Formula	Space group	Case	Theory	Remark	Result	observed
B19 IrW	-	-	PBEsol	-	volume 15 Å³/atom	volume = 14.78 Å³/atom (diffraction)
cubic antiperovskite Na₃OI	-	(001) biaxial strain, ε_∥ = +2.4%, ε_⊥ = 0	HSE06@PBE	-	calculated smallest direct gap 3.282 eV	-
Rh-Cu-Al compound RhCu₃Al₈	C2, #5	-	PBE	doubtful: it includes the strain energy of another functional's geometry	energy of formation -0.3 eV/atom	-
cesium scandium hafnium oxide (CsScHf₂O₆)	Amm2, #38	-	r²SCAN	-	hole mass (harmonic mean over directions) 1.838 m_e	-
TiSi₂O₆	C2, #5	biaxially strained by -3% in the (001) plane	rigid-ion Morse (force field)	-	volume 14 Å³/atom	-
LiGaSe2	Pmn21	-	PET-OMat-S+D3(BJ) (machine-learned potential)	-	volume 23 Å³/atom	LiGaSe2 (Pna21): volume = 22.98 Å³/atom (diffraction)
ZnPdAl2	Fm-3m	-	PBE	-	energy of formation -0.3 eV/atom	-
manganese cobalt tin antimonide (Mn₂Co₄SnSb)	R3̄m, #166	cell parameters taken from Mn₂Co₄GeSb	LDA	-	density of states within about 0.2 eV of the Fermi level 0.627 states/eV per atom; spin polarisation near the Fermi level -22.31 %; largest spin moment on one atom 3.009 μB	-
Ni₂LuB₂Ge	I4/mmm, #139	-	PBEsol	-	energy of formation -0.1 eV/atom	-
scandium copper indium oxide (ScCu₂InO₄)	P312, #149	-	PW91	doubtful: it includes the strain energy of another functional's geometry	energy of formation -1.8 eV/atom	-
ordered Cd₀.₅Zn₀.₅Se	P6₃mc, #186	(0001) biaxial strain, ε_∥ = +3%, ε_⊥ = 0	PBEsol	without LO-TO splitting	top optical phonon 218 cm-1	-
ordered Hf₀.₆Zr₀.₄S₂	-	2D sheet, +0.5% uniaxial strain along the shortest lattice vector	RPBE	-	hole mass (harmonic mean over directions) 0.265 m_e	-